Task: estimate the MACE-MPA-0 (machine-learned potential) result for RuVSi in F4̄3m, no. 216.
Answer: volume 15.9 Å³/atom

Q: What does PW91 give for Ti₂CuRu in P4/mmm, no. 123?
A: The volume is 14.6 Å³/atom.

As measured, NaNCO (R3m) has a volume of 13.93 Å³/atom (diffraction).
Task: estimate the r2SCAN result for NaNCO in R3m, no. 160.
Answer: volume 13.8 Å³/atom

Task: estimate the PBEsol result for SnSi₃ in P4̄m2, no. 115 (uniaxial strain ε = -0.8% along [100]).
Answer: volume 23.1 Å³/atom

Task: estimate the PBEsol result for PbSnS2 in R-3m.
Answer: volume 24.7 Å³/atom

As measured, AlCuO2 (R-3m) has a volume of 10.04 Å³/atom (diffraction).
Q: What does PBEsol give for delafossite AlCuO₂ in R3̄m, no. 166?
A: The volume is 9.9 Å³/atom.

In experiments on ZrNi2Ga (Fm-3m), the volume is 14.21 Å³/atom (diffraction).
Q: What does PET-OMAD-S (machine-learned potential) give for Heusler ZrNi2Ga in Fm-3m?
A: The volume is 13.7 Å³/atom.

Q: What does optB88-vdW give for InRb in Fd3̄m, no. 227?
A: The volume is 36.3 Å³/atom.

In the lab, unstrained SnPt (P63/mmc) shows a volume of 19.81 Å³/atom (diffraction).
Task: estimate the PBE result for hexagonal SnPt ((0001) biaxial strain, ε = -3.6%).
Answer: volume 20.3 Å³/atom

Task: estimate the SevenNet-l3i5 (machine-learned potential) result for MgZnSe2 in P3m1 (-1% biaxial strain in the (0001) plane).
Answer: volume 25.1 Å³/atom

Measurements on unstrained CdCO3 (R-3c) find a volume of 11.39 Å³/atom (diffraction).
Task: estimate the PBEsol result for calcite-type CdCO₃ (uniaxial strain ε = +0.75% along [0001]).
Answer: volume 11.5 Å³/atom

In the lab, unstrained BaS (Fm-3m) shows a volume of 32.58 Å³/atom (diffraction).
Task: estimate the PBE+D3(BJ) result for NaCl-type BaS ((001) biaxial strain, ε = +0.8%).
Answer: volume 32.9 Å³/atom

Task: estimate the PBE result for ZrHfN₂ in P6̄m2, no. 187.
Answer: volume 11.9 Å³/atom

Q: What does LDA give for AlInCu₂O₄ in R3̄m, no. 166?
A: The volume is 11.5 Å³/atom.

In experiments on RuHf (Pm-3m), the volume is 16.90 Å³/atom (diffraction).
Task: estimate the PBE+SOC result for B2 RuHf in Pm3̄m, no. 221.
Answer: volume 17.0 Å³/atom

In the lab, unstrained Cd2CaP2 (P-3m1) shows a volume of 22.28 Å³/atom (diffraction).
Task: estimate the PET-OMAD-S (machine-learned potential) result for Cd₂CaP₂ in P3̄m1, no. 164 ((0001) biaxial strain, ε = +2.4%).
Answer: volume 22.3 Å³/atom